Calculated properties

Compound; Symmetry; System; Method; Result; measured
CaAl2HfO6; Imm2; at 3 GPa; PBEsol; "lattice constant a 5.189 Å; lattice constant b 7.369 Å; lattice constant c 5.133 Å; density 6.235 g/cm³; mean distance to the nearest neighbour 1.931 Å; shortest distance from Hf to its first shell of neighbours 2.058 Å"; -
ordered Mg0.75Zn0.25O; Pm-3m; +2.4% uniaxial strain along [111]; PBEsol; "lattice constant a 4.250 Å; density 4.378 g/cm³; mean distance to the nearest neighbour 2.125 Å; shortest distance from O to its first shell of neighbours 2.125 Å; longest distance from O to its first shell of neighbours 2.125 Å; mean transverse strain -0.430 %"; -
NaLuS2; R-3m; +1.5% uniaxial strain along [1-100]; r2SCAN; "lattice constant a 3.929 Å; lattice constant c 19.70 Å; density 5.000 g/cm³; mean distance to the nearest neighbour 2.742 Å; shortest distance from Na to its first shell of neighbours 2.885 Å; longest distance from Na to its first shell of neighbours 2.906 Å"; unstrained NaLuS2 (R-3m): a = 3.887, c = 19.706 Å (293 K, diffraction)
Mn3FeNi4; P4/mmm; +2% biaxial strain in the (001) plane; PBEsol; "lattice constant a 2.752 Å; lattice constant c 12.33 Å; density 8.104 g/cm³; mean distance to the nearest neighbour 2.478 Å; shortest distance from Ni to its first shell of neighbours 2.464 Å; longest distance from Ni to its first shell of neighbours 2.752 Å"; -
Ba2ZrTiO6; P4mm; -; PBEsol; "lattice constant a 5.734 Å; lattice constant c 4.167 Å; density 6.179 g/cm³; mean distance to the nearest neighbour 2.133 Å; shortest distance from Zr to its first shell of neighbours 2.065 Å; longest distance from Zr to its first shell of neighbours 2.102 Å"; -
CrNbO4; Cmmm; +1.5% uniaxial strain along [010]; PBE; "lattice constant a 6.517 Å; lattice constant b 6.729 Å; lattice constant c 3.041 Å; density 5.201 g/cm³; mean distance to the nearest neighbour 1.994 Å; shortest distance from Nb to its first shell of neighbours 1.988 Å"; -
cubic LaAlO3; Pm-3m; -; PBEsol; "lattice constant a 3.771 Å; density 6.622 g/cm³; mean distance to the nearest neighbour 2.042 Å"; "a = 3.792 Å (cubic, cubic cell); LaAlO3 (pseudocubic perovskite, R-3c): density = 6.51 g/cm³ (single crystal, 298 K)"
ordered Ge0.5Si0.5O2; C2; -1.5% uniaxial strain along [001]; PBE; "lattice constant a 5.015 Å; lattice constant b 9.014 Å; lattice constant c 8.387 Å; density 2.886 g/cm³; mean distance to the nearest neighbour 1.653 Å; shortest distance from O to its first shell of neighbours 1.614 Å"; -
hcp Ni; P63/mmc; no spin; PBEsol; "lattice constant a 2.438 Å; lattice constant c 4.024 Å; density 9.415 g/cm³; mean distance to the nearest neighbour 2.438 Å"; "Ni (cubic, Fm-3m): density = 8.9 g/cm³ (293 K); Ni (α, hcp, P63/mmc): a = 2.49 Å"
LuYO3; P3m1; +2% biaxial strain in the (0001) plane; PBEsol; "lattice constant a 3.655 Å; lattice constant c 5.588 Å; density 8.011 g/cm³; mean distance to the nearest neighbour 2.243 Å; shortest distance from Lu to its first shell of neighbours 2.166 Å; strain normal to the (0001) plane -2.235 %"; -
ordered Sn0.375Ge0.375Si0.25; P3m1; at 6 GPa; PBE; "lattice constant a 4.078 Å; lattice constant c 13.70 Å; density 5.304 g/cm³; mean distance to the nearest neighbour 2.485 Å; shortest distance from Sn to its first shell of neighbours 2.547 Å; longest distance from Sn to its first shell of neighbours 2.743 Å"; -
ordered GaTe0.5Se0.5; P-3m1; +1.2% biaxial strain in the (0001) plane; PBE+D3(BJ); "lattice constant a 3.981 Å; lattice constant c 32.33 Å; density 5.181 g/cm³; mean distance to the nearest neighbour 2.524 Å; shortest distance from Te to its first shell of neighbours 2.652 Å; longest distance from Te to its first shell of neighbours 2.653 Å"; -
Pt3Cd3SnSb; Pm; -1% biaxial strain in the (100) plane; PBE; "lattice constant a 6.761 Å; lattice constant b 3.751 Å; lattice constant c 6.694 Å; density 11.39 g/cm³; mean distance to the nearest neighbour 2.724 Å; shortest distance from Sn to its first shell of neighbours 2.630 Å"; -
gamma-GaSe; -; -; PBE+D3(BJ); "lattice constant a 3.773 Å; lattice constant c 23.77 Å; density 5.056 g/cm³; mean distance to the nearest neighbour 2.460 Å"; "a = 3.74, c = 23.86 Å (hexagonal, c = 23.86 polytype); GaSe (hexagonal, P63/mmc): density = 5.03 g/cm³"
Ge3SiO8; R-3; +2.4% biaxial strain in the (0001) plane; PBEsol; "lattice constant a 6.695 Å; lattice constant c 8.062 Å; density 5.953 g/cm³; mean distance to the nearest neighbour 1.885 Å; shortest distance from O to its first shell of neighbours 1.854 Å; longest distance from O to its first shell of neighbours 1.984 Å"; -
Ag2TaNbO6; R3; -; PBEsol; "lattice constant a 5.475 Å; lattice constant c 13.83 Å; density 8.125 g/cm³; mean distance to the nearest neighbour 2.022 Å; shortest distance from Ta to its first shell of neighbours 1.942 Å; longest distance from Ta to its first shell of neighbours 2.052 Å"; -